## Ta₅Ni in P4/mmm
GGA-PBEsol results
volume: 16.5 Å³ per atom

## Ni₂CuSn in P4/mmm
MS1 results
theoretical band gap: 0.00 eV

## rock-salt yttrium monosulfide
DFT-LDA results
remark: without LO-TO splitting
top optical phonon: 311 cm⁻¹

## YMnNi₄ in F4̄3m
r2SCAN+rVV10 results
net moment: 0.93 μB per atom

## Sc3Hf2ZrRu3Ir3 in Imm2, -2.25% biaxial strain in the (010) plane, other dimensions held
r²SCAN results
theoretical band gap: 0.00 eV

## Sr₂CoIn₂O₆ in C2/m
PET-OMat-S (machine-learned potential) results
volume: 15.9 Å³ per atom

## ScCoBC in Pmc2₁
r2SCAN+rVV10 results
energy of formation: -0.39 eV per atom

## UZnGa in P6₃/mmc
PBEsol+D3(BJ)-ATM results
energy of formation: -0.04 eV per atom

## CdAt₂ in I4̄2d
HISS results
bulk modulus: 6 GPa

## Mo₂GaC in P6̄m2
CHGNet 0.3.0 (machine-learned potential) results
volume: 13.3 Å³ per atom

## PbGe₂SSe₂ in Imm2, at 4 GPa
GGA-PBEsol results
volume: 21.8 Å³ per atom

## Mo₂WIn₃O₁₂ in C2/m, on the lattice of Mo2WAl3O12
mTASK results
density of states within about 0.4 eV of the Fermi level: 0.174 states/eV per atom

## AlB2-type zirconium diboride, -1% uniaxial strain along [0001]
DFT-LDA results
volume: 9.8 Å³ per atom
lab value: unstrained ZrB2 (P6/mmm): volume 10.18 Å³/atom (diffraction)

## C15 Laves phase TaV₂
MACE-MPA-0 (machine-learned potential) results
longitudinal speed of sound in a polycrystal: 5.791 km/s
transverse speed of sound in a polycrystal: 3.082 km/s
elastic Debye temperature: 414.4 K
lab value: Debye temperature 295 K (polycrystal, from elastic constants, resonant ultrasound spectroscopy)

## tin(IV) fluoride in C2/c
HSE06+D3 results
lowest optical phonon at the zone centre (negative if imaginary): 122.2 cm⁻¹

## UNi₂Ge₂ in I4/mmm
r²SCAN results
density of states within about 0.4 eV of the Fermi level: 0.922 states/eV per atom
spin polarisation near the Fermi level: 12.36 %
largest spin moment on one atom: 2.487 μB

## W₂MoSe₃STe₂ in P1, Cm order with 17% unlike pairs
HSE06+D3 results
energy relative to the Cm order with 42% unlike pairs: -7.788 meV/atom

## CaCuFeGe₂ in I4̄m2
vdW-DF-cx results
remark: not the ground state
theoretical band gap: 0.00 eV

## BaSrCa₄P₂Bi₂ in I4mm
AK13 results
mean electron mass: 2.61 electron masses

## PbCd2SSe2 in P3m1
PET-OMat-S (machine-learned potential) results
volume: 24.7 Å³ per atom

## Nb₃HfO₈ in Pmmm, +1% uniaxial strain along [100]
PET-OMAD-S (machine-learned potential) results
volume: 11.9 Å³ per atom

## NiPd₂Fe in P4/mmm, +1% biaxial strain in the (001) plane
HSE results
theoretical band gap: 0.00 eV

## LiBrF₆ in R3̄m
HSE results
remark: doubtful
mean electron mass: 2.59 electron masses

## Ga₂Al₃P₅ in Cm, on the lattice of Ga2Al3As5
HSE results
theoretical band gap: 2.48 eV